First-principles data

PET-OMat-S (machine-learned potential) run on Cs₃H₂Br (P-3m1), Rb dopant on a Cs site (next to 6 H), 1 in 12 finished: substitution energy = 0.1 eV
HISS run on IrAl₃ (P6₃/mmc), Pb dopant on an Al site (3-fold site), 1.85% Pb finished: density of states within about 0.4 eV of the Fermi level = 0.104 states/eV per atom
HSE06 hybrid DFT run on Au₅Ag₄Ge(110) surface (P4/mmm), 8.2 Å film (remark: doubtful: it includes the strain energy of another functional's geometry) finished: surface energy = 0.9 J/m²
r²SCAN+rVV10 run on TiPd₂Zn (I4/mmm), Nb dopant on a Ti site, 1 in 8 finished: substitution energy = 1.3 eV
r2SCAN meta-GGA run on NbVSi(001) surface (Pnma), 11.8 Å film finished: density of states within about 0.2 eV of the Fermi level = 0.598 states/eV per atom
HISS+SOC run on Ga₂SnTe(110) surface (I-42d), 13.1 Å film finished: calculated band gap = 1.0 eV
HISS+SOC run on CdTe(010) surface (Pbca), 9.2 Å film finished: calculated band gap = 2.4 eV [experiment: bulk CdTe (F-43m): band gap 1.51 eV (single crystal, 300 K, optical absorption)]
DFT (PBEsol) run on Fe₃Ni₂(100) surface (Pmna), 4.0 Å film finished: work function = 4.9 eV